AlC2InTi6 (P4/mmm), Si at the Al position (Si_Al), on 1 of 4 sublattice sites / r²SCAN / ΔE_sub: -0.11 eV
Al2CTe (R3m), (11-20) slab, 9.1 Å thick film / HSE06 / computed smallest direct gap: 1.262 eV
ordered RuGe0.5Si0.5 (P4/mmm), Al at the Ge position (Al_Ge), on 1 of 8 sublattice sites / PBEsol / unit cell dimension a: 2.948 Å / lattice parameter c: 5.927 Å / doped-site bond distance d_avg, averaged over the 8 nearest neighbours: 2.597 Å / volumetric strain based on volume per atom: -0.256 %
S4SnTa (P2/m), free-standing 2D crystal, N = 3 layers / PBE+D3(BJ) / ⟨dNN⟩: 2.487 Å / geometric thickness (center to center of the outermost atoms): 14.23 Å / average interlayer distance d: 5.660 Å
Cd6S3SeTe2 (P3m1) / LDA / unit cell dimension a: 4.240 Å / lattice parameter c: 20.85 Å
ordered Mg0.6Zn0.4O (I4/mmm), (110) slab, 4.3 Å thick film / r²SCAN / E_vac − E_VBM: 5.31 eV
MoSTe (P-3m1), sheet, 1 layer / LDA / cleavage energy: 0.23 J/m2
ordered WS1.5Se0.5 (P-3m1), As at the Se position (As_Se), on 1 of 6 sublattice sites / MACE-MPA-0+D3(BJ) (machine-learned potential) / ΔE_sub: 1.09 eV
CaF2-type CoSi2, (110) slab, 9.4 Å thick film / PBEsol / surface formation energy: 2.00 J/m2
Ge3SiSn2 (Cm) / PET-OMat-S (machine-learned potential) / Hill shear modulus: 34.10 GPa / Young's modulus (Voigt–Reuss–Hill average): 83.68 GPa
BiSbTe3 (Cm), sheet, 1 layer / PBE+D3 / computed energy band gap: 0.87 eV
C49 HfSi2 (Cmcm), (100) slab, 7.3 Å thick film / MACE-MPA-0 (machine-learned potential) / surface formation energy: 2.09 J/m2
GaNi2Sb (Pmn21), (100) slab, 7.3 Å thick film / PBEsol / density of states within about 0.2 eV of the Fermi energy: 0.747 states/eV per atom
Hf2S2SeTe (Pm), neutral F interstitial, 24-atom cell, from the pure elements / rev-vdW-DF2 / energy of formation: -2.44 eV
NaLaOSe (R3m), neutral Se vacancy, 28-atom cell, from the pure elements / LDA (remark: doubtful: it includes the strain energy of another functional's geometry) / energy of formation: 3.69 eV
CoFeNi (C2/m), (100) slab, 17.8 Å thick film / r²SCAN (remark: doubtful) / electron work function: 4.96 eV
BrCrS (Pmmn), free-standing 2D crystal, N = 2 layers / rev-vdW-DF2 / electron affinity: 5.54 eV
ordered Zr0.5Ti0.5Si (Pmc21), (010) slab, 15.4 Å thick film / r²SCAN (remark: doubtful: it includes the strain energy of another functional's geometry) / surface formation energy: 2.38 J/m2
Cs9K3In2As6 (Pm) / PBE / mean interatomic distance between cesium and its 11 nearest neighbouring atoms: 3.997 Å / mean interatomic distance between potassium and its 11 nearest neighbouring atoms: 3.935 Å
AgCo10Pd3 (Pm) / EAM (force field) / Hill shear modulus: 57.76 GPa / Young's modulus (Voigt–Reuss–Hill average): 155.9 GPa / highest Gamma-point phonon wavenumber of the calculated cell: 291.8 cm-1 / E_mix (ref. Co5Pd2 and Co5Ag2, both R-3m): 6.538 meV per atom / Poisson's ratio (Hill): 0.349 / vL (polycrystal): 5.103 km/s
AgCl2Li (R-3m) / MACE-MPA-0 (machine-learned potential) / ΔEf: -1.20 eV/atom
AlO3Y (R-3c), (11-20) slab, 5.3 Å thick film / LDA / E_vac − E_VBM: 6.61 eV
Hf2ReZn (Fm-3m) / PBEsol / density of states within about 0.2 eV of the Fermi energy: 0.511 states/eV per atom / ⟨vF⟩: 3.970 10⁵ m/s
NiMoP2 (P63/mmc), neutral P-on-Mo antisite, 32-atom cell, from the pure elements / PBE / energy of formation: 3.59 eV
bronze-phase O2Ti, (001) slab, 6.3 Å thick film / PBEsol / surface formation energy: 0.55 J/m2 [observed: O2Ti (rutile, P42/mnm): mean surface energy 2.2 J/m² (surface enthalpy)]
Al3As2P (Imm2), neutral Li interstitial defect (Li_i), 30-atom supercell / PBE / maximum displacement of a host atom from its unrelaxed position: 0.067 Å
MgZnO2 (R-3m), neutral Mg vacancy, 32-atom cell, from the pure elements / PBE / energy of formation: 7.30 eV
ClOV (Pmmn) / r2SCAN+D3(BJ) / unit cell dimension a: 3.321 Å / length of lattice vector b: 3.750 Å / lattice parameter c: 7.855 Å / theoretical density: 3.477 g cm⁻³ / ⟨dNN⟩: 2.097 Å / average interlayer distance d: 7.855 Å [observed: a = 3.78, b = 3.3, c = 7.91 Å (orthorhombic layered oxyhalide (FeOCl type), on the paper's own axes), density 3.44 g/cm³ (FeOCl type, 293 K, pycnometry)]
MgHgSe2 (Cm), neutral Hg vacancy, under +2% of biaxial strain in the (10-10) plane ({211} on the underlying cubic axes), 36-atom cell, from the pure elements / PBEsol / energy of formation: 2.61 eV
ordered In0.5Al0.5N (I-42d) / HSE06@PBE / computed maximum gap around the Fermi energy: 2.356 eV / computed energy gap between occupied and unoccupied states: 2.356 eV [observed: In0.5Al0.5N (alloy, wurtzite, P63mc): optical gap 2.56 eV (film, sputtered on sapphire, degenerate n-type 10^20-10^21 cm-3, Burstein-Moss shifted)]
Janus SSeSn (P3m1) / GLLB-SC / computed smallest direct gap: 2.100 eV
BN (F-43m), (110) slab, 12.8 Å thick film / MACE-MPA-0 (machine-learned potential) / surface formation energy: 2.86 J/m2